Computed values

* GeSr2Te4 [Ama2], iodine substitutional on tellurium (site 3 of 3), 1 in every 16 substituted: PET-OMAD-S (machine-learned potential) substitutional energy -0.4 eV
* α-cristobalite O2Si [P41212]: HISS calculated smallest valence-to-conduction band gap at the same k-point 8.561 eV; vs experimental value: O2Si (P42/mnm): optical gap 8.75 eV (single crystal, 290 K, optical absorption threshold)
* orthorhombic Cu2GeSe3 [Imm2], N substituting for Se (next to 2 Cu and 2 Ge), 1 in 15: r2SCAN+rVV10 density of electronic states g(E) within roughly 0.4 eV on either side of the Fermi level 0.253 states/eV per atom
* F6MnSr [R-3m], chlorine substitutional on fluorine, 1 in every 24 substituted: DFT-r2SCAN net μ_spin per cell 12 Bohr magnetons, largest atomic spin magnetic moment 2.580 Bohr magnetons
* InN7Sc6SiY [P1], closely spaced impurity pair: DFT-r2SCAN (remark: doubtful: the reference from which the result counts may be unsound) pair binding energy (negative = bound) -4.365 eV
* Ga2GePd8 [Immm]: DFT-PBEsol density of electronic states g(E) within roughly 0.4 eV on either side of the Fermi level 0.448 states/eV per atom, Voigt–Reuss–Hill shear modulus 48.50 GPa, Hill-averaged Young's modulus 133.2 GPa, Poisson's ratio (Voigt–Reuss–Hill average) 0.373, polycrystalline longitudinal sound velocity 4.691 km s⁻¹, S-wave velocity of the polycrystalline material 2.108 km s⁻¹
* NaCl-type ScSe, rhenium substitutional on scandium, with 25% rhenium: DFT-HSE06 density of electronic states g(E) within roughly 0.4 eV on either side of the Fermi level 0.458 states/eV per atom
* Ni6Ag2SnPb11 [Pm]: SOGGA density of electronic states g(E) within roughly 0.4 eV on either side of the Fermi level 0.515 states/eV per atom
* Co4Ge4VW3 [Pm]: SOGGA density of electronic states g(E) within roughly 0.4 eV on either side of the Fermi level 0.734 states/eV per atom
* (001)-oriented LuO6ScY2 surface [P21/c], d_slab = 8.6 Å: DFT-HSE06 E_vac − E_CBM 2.1 eV
* (10-10)-oriented AuLaS2 surface [R-3m], d_slab = 7.7 Å: DFT-r2SCAN ionization energy 4.5 eV
* MnTe2 [P-3m1], aluminum substitutional on manganese, 1 in every 9 substituted: MS-B86bl (remark: doubtful: it includes the strain energy of another functional's geometry) substitutional energy 0.2 eV
* (010)-oriented PSc3 surface [Pnma], d_slab = 12.4 Å: DFT-PBEsol E_surf 1.6 J/m^2
* C3Si8Sn3 [Cm], bismuth substitutional on tin (site 2 of 3), 1 in every 9 substituted: DFT-HSE06 density of electronic states g(E) within roughly 0.4 eV on either side of the Fermi level 0.138 states/eV per atom
* Cr5Al [P4/mmm]: BLYP (remark: doubtful) magnetization M 0.5 μB per atom
* AgF4Pd, film with its surfaces parallel to the (100) planes, ~11 Å thick ({110} of the parent tetragonal lattice), outermost F replaced by Cl: DFT-r2SCAN density of electronic states g(E) within roughly 0.2 eV on either side of the Fermi level 0.493 states/eV per atom